DFT results

[rev-vdW-DF2] In2Al3PAs4 (R3m): calculated widest gap near the Fermi level = 0.538 eV, calculated gap between filled and empty levels = 0.538 eV
[HSE06] monoclinic LaNbO₄ (No. 4): calculated widest gap near the Fermi level = 4.520 eV, calculated gap between filled and empty levels = 4.520 eV; vs observed: LaNbO4 (monoclinic fergusonite, C2/c): band gap 4.35 eV (powder, UV-vis diffuse reflectance)
[PBEsol] hexagonal TlBr (No. 194): calculated widest gap near the Fermi level = 1.801 eV, calculated gap between filled and empty levels = 1.801 eV; vs observed: TlBr (CsCl type, Pm-3m): band gap 2.68 eV (indirect)
[r2SCAN] monoclinic ZrS₂ (No. 12), v_S⁰ defect (site 2 of 3), 36-atom cell (remark: doubtful: the moment doesn't fit the electron count, so bands are partly filled on this k-mesh): calculated widest gap near the Fermi level = 1.340 eV, calculated gap between filled and empty levels = 0.000 eV; vs observed: ZrS2 (P-3m1): band gap 1.68 eV (n-type)
[M08-SO] tetragonal Sr₃SiO₅ (No. 130), Mg_Sr defect (6-fold site), 1 in 12: calculated widest gap near the Fermi level = 7.149 eV, calculated gap between filled and empty levels = 7.149 eV
[DD-RSH-CAM] wollastonite-type CaGeO₃, Ag_Ca defect (site 3 of 3), 1 in 6 (remark: doubtful): calculated widest gap near the Fermi level = 4.509 eV
[PBEsol] Mg2Cd3HgS6 (Cm): calculated widest gap near the Fermi level = 1.218 eV, calculated gap between filled and empty levels = 1.218 eV
[r2SCAN0] tetragonal InGa₂AlAs₄ (No. 121): calculated widest gap near the Fermi level = 2.205 eV, calculated gap between filled and empty levels = 2.205 eV
[HSEsol] Ca2MgO3 (Immm), S substituting for O (site 2 of 2), 1 in 15: calculated widest gap near the Fermi level = 5.082 eV, calculated gap between filled and empty levels = 5.082 eV
[DD-r2SCANH] beta-SeO₂, Fe_Se defect (site 1 of 2), 25% Fe: calculated widest gap near the Fermi level = 2.959 eV, calculated gap between filled and empty levels = 2.959 eV, net spin moment of the cell = 4 μB, largest spin moment on one atom = 3.497 μB
[DD-PBE0] Ga2O3 (P63/mmc), Al substituting for Ga (6-fold site), 1 in 16: calculated widest gap near the Fermi level = 4.486 eV, calculated gap between filled and empty levels = 4.486 eV; vs observed: undoped Ga2O3 (beta (monoclinic), C2/m): band gap 4.7 eV (XPS O 1s energy loss)
[r2SCAN] Li2PdBr6 (P-31m), neutral H interstitial, 27-atom cell (remark: doubtful): calculated widest gap near the Fermi level = 0.699 eV
[HSE06] rhombohedral Ga₃Al₄P₂As₅ (No. 160): calculated widest gap near the Fermi level = 1.721 eV, calculated gap between filled and empty levels = 1.721 eV
[r2SCAN] monoclinic Cd₂Zn₄SSe₅ (No. 8): calculated widest gap near the Fermi level = 1.534 eV, calculated gap between filled and empty levels = 1.534 eV
[LDA] Sn3Pt2S8Se2 (P3m1), neutral S vacancy (site 3 of 8), 60-atom cell: calculated widest gap near the Fermi level = 0.271 eV, calculated gap between filled and empty levels = 0.271 eV
[HSE06] rhombohedral K₄RuN₆O₁₂ (No. 148), v_O⁰ defect (4-fold site), 46-atom cell: calculated widest gap near the Fermi level = 2.572 eV, calculated gap between filled and empty levels = 2.572 eV
[r2SCAN+rVV10] tetragonal CaBi₂O₆ (No. 136), v_Bi⁰ defect, 36-atom cell: calculated widest gap near the Fermi level = 0.366 eV, calculated gap between filled and empty levels = 0.366 eV
[GAM] monoclinic Ge₄Se₃Te (No. 6), v_Se⁰ defect (site 1 of 3), 32-atom cell: calculated widest gap near the Fermi level = 0.344 eV, calculated gap between filled and empty levels = 0.344 eV
[mBJ] monoclinic Ge₃Si₁₁ (No. 8): calculated widest gap near the Fermi level = 1.178 eV, calculated gap between filled and empty levels = 1.178 eV
[SCAN+rVV10] tetragonal Fr₂LuAgBr₆ (No. 139), S_Br defect, 1 in 18: calculated widest gap near the Fermi level = 2.972 eV, calculated gap between filled and empty levels = 0.000 eV
[HSE06] MgLa2GeO6 (R-3), C substituting for O, 16.7% C: calculated widest gap near the Fermi level = 1.060 eV, calculated gap between filled and empty levels = 1.007 eV, net spin moment of the cell = 2 μB
[TM] rhombohedral LaAlO3 (R-3c), Er substituting for La, 1 in 8: calculated widest gap near the Fermi level = 2.851 eV, calculated gap between filled and empty levels = 1.258 eV; vs observed: undoped LaAlO3 (R-3c): band gap 5.6 eV (single crystal, optical measurement)
[r2SCAN+D3(BJ)] trigonal SrH₁₂O₆Cl₂ (No. 150), Br_Cl defect, 1 in 4: calculated widest gap near the Fermi level = 5.271 eV, calculated gap between filled and empty levels = 5.271 eV
[SOGGA] rhombohedral ScZn₂SbO₆ (No. 146), v_Sb⁰ defect, 40-atom cell: calculated widest gap near the Fermi level = 2.158 eV, calculated gap between filled and empty levels = 0.000 eV